Simulation summary

Formula  Symmetry  Case  Functional  Remark  Result  experiment
hexagonal KCdP  P6̄m2  -  DFT-PBEsol  -  minimum optical phonon frequency ω_min at the Γ point (imaginary modes negative) 91.82 cm-1  -
inverse Heusler Mn₂FeGa  F4̄3m  -  HSE12  doubtful  minimum optical phonon frequency ω_min at the Γ point (imaginary modes negative) 151.4 cm-1  -
tetragonal ScPd₅Al₄  P4/mmm  -  DFT-PBEsol  -  theoretical band gap 0.00 eV  -
rhombohedral MnRu₄Ga₃  R3̄m  -  DFT-HSE06  not the ground state  atomic volume 13.5 Å³ per atom  -
rhombohedral Ba₄N₂HI  R3̄m  +0.75% uniaxial strain along [0001]  DFT-PBEsol  without LO-TO splitting  top zone-centre optical mode 697 cm-1  -
tetragonal InBN₂  P4̄m2  -  DFT-PBEsol  -  stiffness matrix element C13 155.2 GPa; stiffness matrix element C33 429.4 GPa; stiffness matrix element C44 119.3 GPa; polycrystalline Poisson's ratio ν (Hill average) 0.278; longitudinal wave velocity of the polycrystalline aggregate 7.594 km s⁻¹; isotropic aggregate VS 4.209 km s⁻¹  -
bismuthinite (Bi2S3)  Pnma  -  PET-OMAD-S+D3(BJ) (machine-learned potential)  -  atomic volume 22.9 Å³ per atom  volume = 25.35 Å³/atom (diffraction)
1T-nickel ditelluride  -  -  DFT-r2SCAN  -  intrinsic resistivity at 300 K 25.6 uOhm cm  -
tetragonal Zr₂Ti₂PbSb  I4mm  -  MACE-MPA-0 (machine-learned potential)  -  minimum optical phonon frequency ω_min at the Γ point (imaginary modes negative) 71.01 cm-1  -
NaCu2VSe4  P-42m  -  mBJ  -  theoretical band gap 1.13 eV  -
rhombohedral InAl₃P₂As₂  R3m  -  DFT-HSE06  -  atomic volume 22.9 Å³ per atom  -
monoclinic Lu₄N₂O₃  C2/m  -  DFT-r2SCAN  -  minimum optical phonon frequency ω_min at the Γ point (imaginary modes negative) 72.26 cm-1; average lattice thermal conductivity at room temperature 8.166 W m⁻¹ K⁻¹; orientation-averaged phonon thermal conductivity at room temperature for isotopically pure material 8.169 W m⁻¹ K⁻¹  -
cubic Ca₄PoTe₃  Pm3̄m  -  DFT-PBEsol  -  hole effective mass mh* harmonically averaged over directions 0.277 m_0; Hill shear modulus 24.52 GPa; Young's modulus (Voigt–Reuss–Hill average) 60.92 GPa; largest normal-mode wavenumber at the simulation cell's Brillouin-zone center 175.6 cm-1; mixing energy relative to CaPo and CaTe in the Fm3̄m structure 4.487 meV/atom; polycrystalline Poisson's ratio ν (Hill average) 0.242  -
Ba3IrO6  C2/m  -  DFT-PBEsol  not the ground state  enthalpy of formation -2.08 eV atom⁻¹  -
orthorhombic Cd₂OSe  Pnma  on the lattice of Cd2OS  DFT-HSE06  -  theoretical band gap 0.44 eV  -
tetragonal MnGaGe  P4/nmm  -3.6% biaxial strain in the (100) plane, other dimensions held  rVV10  -  net magnetic moment μ 0.56 μB per atom  unstrained MnGaGe (P4/nmm): saturation moment per atom = 0.5533 μB (4.2 K, saturation magnetization)